According to MACE-MPA-0 (machine-learned potential), high quartz (SiO2) has a volume of 14.0 Å³ per atom. When SiO2 (P6222) is measured, the volume is 13.23 Å³/atom (diffraction).
At the rev-vdW-DF2 level, Pb3Si5 (space group P3m1) (+1.5% shear strain between [11-20] and [1-100]) shows a density of states within about 0.2 eV of the Fermi level of 0.263 states/eV per atom, an energy relative to the unstrained cell of 0.598 meV/atom and a shear stress of 0.424 GPa.
At the PBE+D4 level, monoclinic copper aluminum chloride (CuAlCl4) (space group P2/m) (uniaxial [100] strain of -1.2%) (remark: doubtful) shows a hole mass (harmonic mean over directions) of 4.239 m_e.
At the PET-MAD-S 1.6 (machine-learned potential) level, Ga5NSb4 (space group I-4) (remark: without LO-TO splitting) shows a top optical phonon of 486 cm⁻¹.
At the SCAN level, tetragonal Mn6SnGeC2 (space group P4/mmm) shows a net moment of 1.22 μB per atom. Experiment gives MnSn0.166667Ge0.166667C0.333333 (alloy, Pm-3m) a saturation moment per atom of 0.144 μB (1.8 K, isothermal magnetization M(H)).
At the PET-OMat-S (machine-learned potential) level, Sr2ZrSnS6 (space group P-3m1) (at 4.5 GPa) shows a volume of 23.0 Å³ per atom.
At the RPBE+D3 level, LaGaO3 (space group Pm-3m) (remark: doubtful: it includes the strain energy of another functional's geometry) shows an energy of formation of -2.50 eV per atom.
According to LDA+SOC, WMoTe4 (space group P-6m2) (+1.5% biaxial strain in the (0001) plane, other dimensions held) (remark: doubtful) has a mean electron mass of 0.50 electron masses.
At the PET-OMat-S (machine-learned potential) level, Ti2CrPt (space group Fm-3m) (on the lattice of Ti2MoPt) shows a longitudinal speed of sound in a polycrystal of 4.983 km/s, a transverse speed of sound in a polycrystal of 2.646 km/s and an elastic Debye temperature of 352.8 K.
At the PBEsol level, Al3As2Sb (space group P3m1) (+0.75% uniaxial strain along [0001]) shows a volume of 25.1 Å³ per atom.
At the PET-OMat-S (machine-learned potential) level, rhombohedral zirconium hafnium nitride (Zr3Hf3N8) (space group R-3m) shows an energy of formation of -1.67 eV per atom.
At the r2SCAN level, orthorhombic barium strontium zirconium oxide (BaSrZr2O6) (space group Cmcm) (under biaxial strain of -1.6% in the (001) plane) shows a longest distance from O to its first shell of neighbours of 2.123 Å and a strain normal to the (001) plane of 1.230 %.
At the SevenNet-l3i5 (machine-learned potential) level, trigonal cadmium zinc sulfide (CdZn2S3) (space group P3m1) (using the CdZn2Se3 cell parameters) shows an elastic constant C44 of 19.60 GPa.
According to PBEsol, rhombohedral Ta3Nb3Pb2 intermetallic (space group R32) has an energy of formation of 0.15 eV per atom.
At the r2SCAN level, cubic Rb2SnBr6 (under biaxial strain of +1.5% in the (110) plane) shows a calculated smallest direct gap of 1.691 eV.
According to r2SCAN, YNiSb (space group F-43m) has a volume of 21.1 Å³ per atom. When it is measured, the volume is 20.96 Å³/atom (diffraction).
At the PBE level, tetragonal potassium scandium titanium oxide (KScTi2O6) (space group I-42m) (remark: doubtful: it includes the strain energy of another functional's geometry) shows an energy of formation of -2.85 eV per atom.
At the PBE level, monoclinic rubidium thallium aluminum oxide (Rb6TlAlO6) (space group Cm) shows a mean distance from the Tl site to its 4 nearest neighbours of 2.208 Å.
At the PBE level, tetragonal AgCuAu2 intermetallic (space group P4/mmm) (remark: without LO-TO splitting) shows a top optical phonon of 182 cm⁻¹.
At the PET-MAD-S 1.6 (machine-learned potential) level, tetragonal Sc5N4P (space group I4/m) (under biaxial strain of +2.25% in the (001) plane) shows an energy relative to the unstrained cell of 14.91 meV/atom and a mean in-plane stress, positive in tension of 7.849 GPa.
According to SevenNet-0 (machine-learned potential), tetragonal tantalum niobium carbide (TaNbC2) (space group P4/mmm) has a volume of 11.3 Å³ per atom.
At the PBEsol level, rhombohedral Zn2SeTe (space group R3m) (uniaxial [0001] strain of +1%) shows a lowest optical phonon at the zone centre (negative if imaginary) of 46.25 cm⁻¹.
According to rVV10, trigonal Sc2Ge2Se5 (space group P-3m1) has a volume of 24.4 Å³ per atom.
According to PBEsol, triclinic In8GeSiO16 (space group P-1) (at 6 GPa) has a volume of 12.3 Å³ per atom.
At the PBE+rVV10L level, orthorhombic zirconium molybdenum phosphide (ZrMoP2) (space group Imm2) (uniaxial [001] strain of +1%) shows a density of states within about 0.2 eV of the Fermi level of 0.292 states/eV per atom, an energy relative to the unstrained cell of 0.895 meV/atom and a uniaxial stress, positive in tension of 1.759 GPa.
According to PBEsol, orthorhombic cadmium mercury sulfide (Cd4HgS5) (space group Imm2) (under biaxial strain of +1% in the (001) plane) has a longest distance from S to its first shell of neighbours of 2.547 Å and a strain normal to the (001) plane of -1.507 %.
According to rev-vdW-DF2, orthorhombic SiTe2 (space group Ibam) has a lowest optical phonon at the zone centre (negative if imaginary) of 47.87 cm⁻¹.
According to rigid-ion Morse (force field), Ge3SiO8 (space group C2/m) has a volume of 9.1 Å³ per atom.
According to PBE+D3(BJ), Ga2S2Se (space group P-3m1) (at 1 GPa) has a lattice constant a of 3.671 Å, a lattice constant c of 9.461 Å, a density of 4.248 g/cm³, a mean distance to the nearest neighbour of 2.326 Å and a change in volume of -2.548 %.
According to r²SCAN+rVV10, rock salt ScAs (space group Fm-3m) has a density of states within about 0.2 eV of the Fermi level of 0.109 states/eV per atom.
According to PBEsol, cubic lead zirconium oxide (PbZrO3) (space group Pm-3m) (at 6 GPa) has a lattice constant a of 4.098 Å, a density of 8.360 g/cm³ and a mean distance to the nearest neighbour of 2.219 Å. When PbZrO3 (cubic perovskite, Pm-3m) at ambient pressure is measured, the density is 7.9826 g/cm³ (520 K, X-ray density from lattice constant). When PbZrO3 (cubic perovskite, paraelectric, Pm-3m) at ambient pressure is measured, a = 4.16 Å (523 K).
At the r2SCAN level, double perovskite Ba2FeMoO6 (space group Fm-3m) shows a volume of 13.1 Å³ per atom. In experiments on it, the volume is 13.13 Å³/atom (diffraction).